DFT results

Calculations on MnIr2Al4 in No. 141 with DFT (r2SCAN) yield a largest atomic moment of 3.49 μB, a magnetisation of 0.00 T, a size of the spin polarisation at Fermi level of 0.0 % and a lead of parallel spins over the best other order of -4 meV per magnetic atom.

With r2SCAN+rVV10, we obtain for NbI2Cl2 in No. 71 (remark: the magnetic order is undecided) a largest atomic moment of 0.27 μB, a magnetisation of 0.00 T, a size of the spin polarisation at Fermi level of 0.0 % and a lead of parallel spins over the best other order of -3 meV per magnetic atom.

With r2SCAN+U, we obtain for Li3Co2Fe2O8 in No. 12 a largest atomic moment of 3.97 μB, a magnetisation of 0.00 T and a lead of parallel spins over the best other order of -21 meV per magnetic atom.

Calculations on VReCl6 in No. 163 with r2SCAN+U+rVV10 yield a largest atomic moment of 2.36 μB, a magnetisation of 0.00 T and a lead of parallel spins over the best other order of -69 meV per magnetic atom.

With DFT (r2SCAN), we obtain for Ba2La4CuPtO10 in No. 65 (remark: the magnetic order is undecided) a largest atomic moment of 0.61 μB, a magnetisation of 0.04 T and a lead of parallel spins over the best other order of 0.0 meV per magnetic atom.

Calculations on FeAg7O2 in R-3m with DFT (r2SCAN) yield a largest atomic moment of 3.81 μB, a magnetisation of 0.00 T, a size of the spin polarisation at Fermi level of 0.0 % and a lead of parallel spins over the best other order of -34 meV per magnetic atom.

Calculations on Rb2MnF5 in No. 36 with r2SCAN+U (remark: the magnetic order is undecided) yield a largest atomic moment of 3.28 μB, a magnetisation of 0.31 T and a lead of parallel spins over the best other order of 0.0 meV per magnetic atom. Experiment gives Rb2MnF5 (P4/mmm) an ordered moment of 3.3 μB (for Mn, give or take 0.1, by neutron diffraction, on a powder).

With DFT (PBE), we obtain for CePd4In3 in P4/mmm a largest atomic moment of 0.70 μB, a magnetisation of 0.06 T, a size of the spin polarisation at Fermi level of 54 % and a lead of parallel spins over the best other order of 1 meV per magnetic atom.

With DFT (r2SCAN), we obtain for NaLaTcO4 in Aem2 a largest atomic moment of 1.48 μB, a magnetisation of 0.00 T and a lead of parallel spins over the best other order of -232 meV per magnetic atom.

Calculations on FeBe3 in No. 194 with DFT (r2SCAN) yield a largest atomic moment of 1.92 μB, a magnetisation of 0.61 T, a size of the spin polarisation at Fermi level of 39 % and a lead of parallel spins over the best other order of 39.7 meV per magnetic atom.

Calculations on La4Cu3ReO12 in No. 160 with DFT (r2SCAN) (remark: the magnetic order is undecided) yield a largest atomic moment of 0.42 μB, a magnetisation of 0.08 T and a lead of parallel spins over the best other order of 0.0 meV per magnetic atom.

Calculations on HfZr2VAl3 in No. 187 with DFT (r2SCAN) yield a largest atomic moment of 2.08 μB, a magnetisation of 0.10 T, a size of the spin polarisation at Fermi level of 27 % and a lead of parallel spins over the best other order of 22 meV per magnetic atom.

With r2SCAN+U, we obtain for ZrVF6 in No. 74 (remark: the magnetic order is undecided) a largest atomic moment of 2.20 μB, a magnetisation of 0.00 T and a lead of parallel spins over the best other order of -0.7 meV per magnetic atom.

Calculations on Mn2TiRuO6 in No. 146 with r2SCAN+U yield a largest atomic moment of 4.04 μB, a magnetisation of 0.86 T and a lead of parallel spins over the best other order of 23.8 meV per magnetic atom.

With DFT (r2SCAN), we obtain for BaLuFe3O7 in No. 149 a largest atomic moment of 3.78 μB, a magnetisation of 0.00 T and a lead of parallel spins over the best other order of -355 meV per magnetic atom.

Calculations on PuP in No. 225 with DFT (r2SCAN) (remark: the magnetic order is undecided) yield a largest atomic moment of 4.69 μB, a magnetisation of 1.24 T, a size of the spin polarisation at Fermi level of 99 % and a lead of parallel spins over the best other order of 3 meV per magnetic atom. Experiment gives PuP (Fm-3m) an ordered moment of 0.71 μB (for Pu) and a saturation moment per atom of 0.25 μB (NaCl type, approximate).

Calculations on NbFe3Co4 in No. 229 with DFT (PBE) yield a largest atomic moment of 2.76 μB, a magnetisation of 1.62 T, a size of the spin polarisation at Fermi level of 67 % and a lead of parallel spins over the best other order of 116 meV per magnetic atom.

With DFT (r2SCAN), we obtain for MnCo2PdN in No. 99 a largest atomic moment of 2.88 μB, a magnetisation of 0.00 T, a size of the spin polarisation at Fermi level of 0.0 % and a lead of parallel spins over the best other order of -17 meV per magnetic atom.

With r2SCAN+rVV10, we obtain for SrUF6 in No. 84 a largest atomic moment of 1.66 μB, a magnetisation of 0.00 T and a lead of parallel spins over the best other order of -1 meV per magnetic atom.

With r2SCAN+U, we obtain for Ac2MgFeO6 in C2/m a largest atomic moment of 3.37 μB, a magnetisation of 0.37 T and a lead of parallel spins over the best other order of 8 meV per magnetic atom.

With DFT (r2SCAN), we obtain for Cu2Mn3O8 in No. 12 a largest atomic moment of 2.50 μB, a magnetisation of 0.00 T and a lead of parallel spins over the best other order of -2 meV per magnetic atom.

Calculations on Y4Ag4O9 in No. 6 with DFT (r2SCAN) yield a largest atomic moment of 0.73 μB, a magnetisation of 0.00 T and a lead of parallel spins over the best other order of -11 meV per magnetic atom.

Calculations on MnHfO3 in No. 33 with r2SCAN+U yield a largest atomic moment of 4.20 μB, a magnetisation of 0.00 T and a lead of parallel spins over the best other order of -15 meV per magnetic atom.

Calculations on Al3CrO6 in Cm with r2SCAN+U yield a largest atomic moment of 2.41 μB, a magnetisation of 0.00 T and a lead of parallel spins over the best other order of -11 meV per magnetic atom.